formula, symmetry, system, method, result, observed
SnSi2C3, I-4m2, +1.2% biaxial strain parallel to (001), DFT (LDA), mean atomic volume 11.8 Å³ per atom, -
CuSiSb2, P4/mmm, -, DFT-PBEsol, average DOS within approximately ±0.2 eV of the Fermi level 0.499 states/eV per atom, -
InGa2BN4, Cm, at a pressure of 5 GPa, HSE06@PBE, calculated E_g 2.37 eV, -
In2Ga3AlN6, P3m1, -, GFN1-xTB (tight binding), mean atomic volume 14.2 Å³ per atom, -
CrP, P-6m2, -, MACE-MPA-0 (machine-learned potential), mean atomic volume 12.1 Å³ per atom, CrP (Pnma): volume = 12.47 Å³/atom (diffraction)
titanium orthosilicate, Pmc2_1, -, DFT-PBEsol, B_0 15 GPa, -
Ga8As5Sb3, Cm, +1.5% uniaxial strain along [001], DFT-PBE, lattice parameter a 13.86 angstrom; unit-cell parameter b 4.179 angstrom; unit cell dimension c 14.74 angstrom; density 5.124 g cm⁻³; mean distance to the closest neighbouring atom 2.529 angstrom; shortest As–neighbor distance in the first coordination shell 2.474 angstrom, -
W3Mo2N5, Cm, +0.5% biaxial strain in the (100) plane, WC, calculated E_g 0.00 eV, -
KCo2Se2, I4/mmm, -, DFT-PBEsol, density 5.534 g cm⁻³; mean distance to the closest neighbouring atom 2.514 angstrom; lattice parameter a 3.810 angstrom; unit cell dimension c 13.02 angstrom; average distance from the Co site to its 4 nearest neighbors 2.312 angstrom, "a = 3.867 Å (powder, Rietveld refinement)"
Li18Pb5Si3, P3m1, -, DFT-PBE, mean atomic volume 18.3 Å³ per atom, -
α-TiO, C2/m, -, DFT-PBE, average DOS within approximately ±0.2 eV of the Fermi level 0.367 states/eV per atom, -
HfTi2NiSi4, Pm, -1% biaxial strain parallel to (010), PET-OMat-S (machine-learned potential), mean atomic volume 14.6 Å³ per atom, -
Na4RuIrO6, C2, uniaxial strain ε = +1% along [100], DFT-PBE, maximum spin magnetic moment on a single atom 1.584 μ_B, -
Fe2PtNi, P2/m, -, DFT (LDA), average DOS within approximately ±0.2 eV of the Fermi level 0.917 states/eV per atom; average Fermi velocity 3.052 10⁵ m/s; spin polarisation of the electronic states near the Fermi level -49.56 %; maximum spin magnetic moment on a single atom 2.716 μ_B, -
Tl2SrPbI6, C2/m, -, DFT-PBEsol, mean atomic volume 40.5 Å³ per atom, -
SnMoS4, Cm, uniaxial strain ε = +0.8% along [010], PBE+D3(BJ), maximum distance from Mo to its first-shell neighbors 2.455 angstrom; ⟨ε_⊥⟩ -0.181 %, -